DFT results

orthorhombic HfPtGe in Pnma / r2SCAN / a 6.626 Å / length of lattice vector b 3.955 Å / c-axis lattice parameter 7.660 Å [observed: a = 6.604, b = 3.952, c = 7.63 Å (X-ray diffraction, on the paper's own axes)]
Fe8NiGa3 in C2, far pair / r2SCAN / a 9.836 Å / length of lattice vector b 9.011 Å / c-axis lattice parameter 6.620 Å / minimum distance between the two nickel atoms 4.169 Å
tetragonal La2Pt4Al3Sn in P-4m2, zinc replacing aluminum (4-fold site), 6.67% Zn-doped / r2SCAN / a 4.428 Å / c-axis lattice parameter 10.34 Å / average bond length at the dopant site (4 nearest neighbors) 2.728 Å / ΔV_atom/V_atom 0.153 %
SrCaCu2P2 in P-3m1 / r2SCAN / a 4.058 Å / c-axis lattice parameter 8.193 Å / theoretical density 4.502 g/cm³ / average distance from each atom to its closest neighbor 2.597 Å / minimum interatomic distance 2.343 Å